formula  space group  system  functional  remark  result  lab value
wurtzite ZnS  -  point defect Fe(Zn)  r2SCAN, against HSE06's band edges  -  donor CTL below the CB minimum 2.35 eV; acceptor ionisation energy (EA − EV) 2.90 eV; depth of the defect's deepest level from the nearer band edge 1.09 eV  -
pyrochlore Zr2Lu2O7  -  -  HSE  -  calculated minimum direct energy gap 4.08 eV; calculated SOC-corrected band gap 4.00 eV; density 7.62 g cm⁻³; formation energy with respect to competing phases 95 meV per atom  -
V2SiO5  P-1  -  HSE  -  V/N 10.4 Å³ per atom  -
Nb5Si3  P63/mcm, no. 193  (10-12) facet  GGA-PBEsol  -  vacuum work function 4.32 eV  -
BaB2Se6  Cmce, no. 64  -  GLLB-SC  -  calculated difference between the direct and fundamental band gaps (GLLB-SC) 0.02 eV  -
ZnTi2N MAX phase  -  neutral point defect V(Zn)  r²SCAN  -  total magnetic moment change ΔM upon vacancy formation 0.00 Bohr magnetons  -
La3Te4  I-43d, no. 220  -  GGA-PBEsol  -  V/N 30.9 Å³ per atom  volume = 31.88 Å³/atom (diffraction)
Zn2AgBO4  Pmn21, no. 31  -  r²SCAN  -  bulk modulus B0 164 GPa  -
CuTb2KS4  Cmcm, no. 63  -  HSE  4f levels left out  calculated VBM–CBM gap 1.85 eV  -
AlSc3C4  Immm, no. 71  (110) facet  GGA-PBEsol  -  γ_surf 1.72 J/m²  -
Cu5IrLa3  P-6m2, no. 187  (10-12) facet  r²SCAN  -  γ_surf 1.13 J/m²  -
CuAl2-type NiTa2  I4/mcm, no. 140  -  r²SCAN  -  density 15.06 g cm⁻³; cohesive energy (E_coh) 7.11 eV per atom; density of states at the Fermi level 0.847 per eV per atom  -